Computed values

Te3MoO12 in P4/mmm, #123
functional: HSE06
calculated direct gap Eg,dir: 1.527 eV

Sr2OBr2 in Cmmm, #65, in the Sr2OCl2 lattice
functional: r²SCAN
mean nearest-neighbor separation: 2.687 Å
Br-site bond length averaged over the 12 nearest neighbours: 3.329 Å

CuAl7 in C2/m, #12, biaxial ε∥ = -1.2%, (001) plane
functional: PBEsol
calculated band gap: 0.00 eV

IrAl5 in R-3c, #167, biaxial ε∥ = +1.6%, (0001) plane
functional: revPBE
mean atomic volume: 15.7 Å^3/atom

cubic perovskite STO, in the BaTiO3 lattice
functional: MACE-MPA-0+D3(BJ) (machine-learned potential)
remark: without LO-TO splitting
ω_max(Γ): 463 cm⁻¹
experimental value: unstrained SrTiO3 (cubic perovskite, Pm-3m): highest zone-centre phonon 544 cm⁻¹ (single crystal, 300 K, infrared ellipsometry)

Sn2LaTaO6 in C2/m
functional: PBEsol
calculated direct gap Eg,dir: 1.890 eV

SiSb in P6/mmm, #191
functional: r²SCAN
density of states within about 0.2 eV of the Fermi energy: 0.462 states/eV per atom
⟨vF⟩: 14.05 10⁵ m/s

Na2TaNbO6 in Fm-3m, #225
functional: PBE
ρ: 5.488 g/cm3
mean nearest-neighbor separation: 2.152 Å
a-axis length: 7.954 Å
minimum nearest-neighbour distance for Nb: 1.986 Å

Ru3PtRh2 in P3m1, #156, biaxial ε∥ = -2%, (0001) plane
functional: LDA
a-axis length: 2.635 Å
c-axis lattice parameter: 13.11 Å
ρ: 14.82 g/cm3
mean nearest-neighbor separation: 2.602 Å
distance from ruthenium to the closest atom in its first coordination shell: 2.565 Å
longest Ru bond length in the first coordination shell: 2.740 Å

Ba3Al2Sn2 in Immm, +2.4% biaxial strain in the (001) plane, other dimensions held
functional: AM05
density of states within about 0.2 eV of the Fermi energy: 0.378 states/eV per atom

RbNi2F5 in Imma, #74
functional: r²SCAN
total magnetic moment per atom: 0.50 μB per atom

SnPbGe2Se4 in Pm, +0.75% biaxial strain in the (001) plane
functional: HSE03
calculated band gap: 0.90 eV

Ti2TaW3 in P3m1, -0.8% biaxial strain in the (0001) plane
functional: PET-OMat-S (machine-learned potential)
mean atomic volume: 16.4 Å^3/atom

KLaHf2Se6 in P4/mmm, #123
functional: PBEsol
mean atomic volume: 27.0 Å^3/atom

Ta3SeI7 in P63mc, #186
functional: TASK
calculated direct gap Eg,dir: 1.054 eV

Nb (niobium)
functional: PBE
density of states within about 0.2 eV of the Fermi energy: 1.528 states/eV per atom
⟨vF⟩: 5.569 10⁵ m/s